Simulation summary

tetragonal Ta3HfC4 (space group P4/mmm, No. 123) (cell parameters taken from Ta3TiC4) was studied in LDA+SOC, where its density of states within about 0.2 eV of the Fermi level equals 0.302 states/eV per atom.

Within revPBE, orthorhombic Ta2CoNi (space group Pmmm, No. 47) is found to have a density of states within about 0.2 eV of the Fermi level of 0.984 states/eV per atom and a mean Fermi velocity of 3.988 10⁵ m/s.

NiAs-type rhodium monotelluride was studied in PW91, where its density of states within about 0.2 eV of the Fermi level equals 0.612 states/eV per atom and its mean Fermi velocity equals 5.140 10⁵ m/s.

NiAs-type SnCu (uniaxially strained by +2% along [0001]) was studied in LDA, where its density of states within about 0.2 eV of the Fermi level equals 0.324 states/eV per atom, its mean Fermi velocity equals 11.60 10⁵ m/s and its energy relative to the unstrained cell equals 2.721 meV/atom.

Within GGA-PBE, rock-salt tantalum carbide (space group Fm-3m, No. 225) is found to have a density of states within about 0.2 eV of the Fermi level of 0.322 states/eV per atom, a mean Fermi velocity of 9.456 10⁵ m/s, a Drude plasma energy (mean over directions) of 8.163 eV and a resistivity times mean free path, ρλ (mean over directions) of 7.061 10⁻¹⁶ Ω m². When it is measured, the plasma energy is 7.9 eV (fit to optical phase data).

Within SCAN, LuNi2Ga2 (space group I4/mmm) is found to have a density of states within about 0.2 eV of the Fermi level of 0.740 states/eV per atom.

Within GGA-PBE, gold is found to have a density of states within about 0.2 eV of the Fermi level of 0.280 states/eV per atom, a mean Fermi velocity of 13.56 10⁵ m/s, a Drude plasma energy (mean over directions) of 8.991 eV and a resistivity times mean free path, ρλ (mean over directions) of 8.371 10⁻¹⁶ Ω m². Experimentally, it has a plasma energy of 9 eV (approximate, Drude plasma energy).

Within GGA-PBE, rhombohedral Ni3Ti2S2 (space group R-3m, No. 166) is found to have a density of states within about 0.2 eV of the Fermi level of 0.970 states/eV per atom.